Calculated properties

According to r²SCAN, PTa [I4₁md] has a C44 of 120.7 GPa, a Voigt-Reuss-Hill Poisson ratio ν_VRH of 0.255, an isotropic aggregate VP of 5.854 km/s, a transverse sound velocity vt of the polycrystalline aggregate of 3.358 km/s and a Debye temperature from elastic constants of 443.1 K.
According to MACE-MPA-0 (machine-learned potential), CoGe₄Ni [P4/nmm] has a C44 of 36.32 GPa.
At the MACE-MPA-0 (machine-learned potential) level, Sr2RuNbO6 [P4/mmm] shows a C44 of 55.49 GPa.
According to SevenNet-0 (machine-learned potential), Cd₃Mg₂S₄Se [R3m] has a C44 of 10.10 GPa.
At the PET-OMAD-S+D3(BJ) (machine-learned potential) level, wurtzite CdSe [P6₃mc] shows a C44 of 11.34 GPa, a Voigt-Reuss-Hill Poisson ratio ν_VRH of 0.393, an isotropic aggregate VP of 3.544 km/s, a transverse sound velocity vt of the polycrystalline aggregate of 1.490 km/s and a Debye temperature from elastic constants of 166.7 K. Experiment gives it a C44 of 13.4 GPa, a Poisson's ratio of 0.37, a longitudinal speed of sound of 3.86 km/s (300 K), a transverse speed of sound of 1.622 km/s (polycrystal, 295 K, ultrasonic pulse-echo) and a Debye temperature of 181 K.
At the PET-OMat-S (machine-learned potential) level, CGePb₂ [R3m] shows a C44 of 19.00 GPa.
At the GFN1-xTB (tight binding) level, Ge₁₁Si [P3m1] shows a C44 of 30.57 GPa, a Voigt-Reuss-Hill Poisson ratio ν_VRH of 0.294, a theoretical Vickers hardness (Hv, empirical model) of 4.999 GPa, an isotropic aggregate VP of 4.892 km/s, a transverse sound velocity vt of the polycrystalline aggregate of 2.644 km/s and a Debye temperature from elastic constants of 303.9 K.
According to MACE-MPA-0 (machine-learned potential), RuCo2Ni [P4/mmm] has a C44 of 134.8 GPa, a Voigt-Reuss-Hill Poisson ratio ν_VRH of 0.278, an isotropic aggregate VP of 6.223 km/s, a transverse sound velocity vt of the polycrystalline aggregate of 3.450 km/s and a Debye temperature from elastic constants of 503.0 K.
At the SevenNet-l3i5 (machine-learned potential) level, Ge₂MgO₆Zn [R3] shows a C44 of 47.21 GPa, a Voigt-Reuss-Hill Poisson ratio ν_VRH of 0.309, an isotropic aggregate VP of 6.888 km/s, a transverse sound velocity vt of the polycrystalline aggregate of 3.623 km/s and a Debye temperature from elastic constants of 555.8 K.
At the PET-OMat-S (machine-learned potential) level, GeNi₂Ru₂Si [P6̄m2] shows a C44 of 91.24 GPa.
According to GGA-PBE, face-centered cubic Ti has a C44 of 55.88 GPa, a Voigt-Reuss-Hill Poisson ratio ν_VRH of 0.365, an isotropic aggregate VP of 5.753 km/s, a transverse sound velocity vt of the polycrystalline aggregate of 2.651 km/s and a Debye temperature from elastic constants of 342.4 K. Experiment gives Ti (P63/mmc) a Poisson's ratio of 0.34 (>99% pure), a longitudinal speed of sound of 5.99 km/s (298 K) and a transverse speed of sound of 3.2 km/s (293 K). Experiment gives Ti (phase not stated) a Debye temperature of 420 K (calorimetric, from low-temperature heat capacity).
According to MACE-MPA-0 (machine-learned potential), Mg5ZnO6 [P4/mmm] has a C44 of 123.0 GPa.